DFT results

## scheelite-type BaWO4 (I41/a)
r²SCAN+D4 results
computed smallest valence-to-conduction band separation at the same k-point: 5.29 eV

## SmAlO₃ (Pnma)
B3LYP results
remark: 4f levels left out
computed smallest valence-to-conduction band separation at the same k-point: 6.80 eV

## matlockite-type PbBrF
r²SCANh results
computed smallest valence-to-conduction band separation at the same k-point: 3.56 eV

## orthorhombic PbBr₂, using the r2SCAN-rVV10 relaxed structure
DD-r²SCANH with spin-orbit coupling results
computed smallest valence-to-conduction band separation at the same k-point: 4.05 eV
expt.: band gap = 4.23 eV (from exciton spectrum)

## half-Heusler DyNiSb
r²SCAN0 results
remark: 4f levels left out
computed smallest valence-to-conduction band separation at the same k-point: 2.20 eV

## bixbyite-type Tm₂S₃, r²SCAN-relaxed geometry
G0W0 from PBE results
remark: 4f levels left out
computed smallest valence-to-conduction band separation at the same k-point: 3.62 eV

## marcasite-type FeSe₂ (Pnnm)
r²SCANh results
computed smallest valence-to-conduction band separation at the same k-point: 2.28 eV

## tetragonal SrMoO₄
HSE06 results
computed smallest valence-to-conduction band separation at the same k-point: 5.41 eV

## BaCrO₄ (Pnma)
r2SCAN results
computed smallest valence-to-conduction band separation at the same k-point: 3.25 eV
expt.: band gap = 2.63 eV (powder, UV-visible diffuse reflectance)

## SrB₄O₇ (Pmn2₁)
BLYP results
computed smallest valence-to-conduction band separation at the same k-point: 7.45 eV

## MgGa₂S₄ (C2/c)
HSE06 results
computed smallest valence-to-conduction band separation at the same k-point: 3.21 eV

## Ba₃GeS₅ (Pnma), using the r2SCAN-rVV10 relaxed structure
an optimally tuned hybrid with spin-orbit coupling results
computed smallest valence-to-conduction band separation at the same k-point: 3.99 eV
expt.: band gap = 3.0 eV (orthorhombic, single crystal)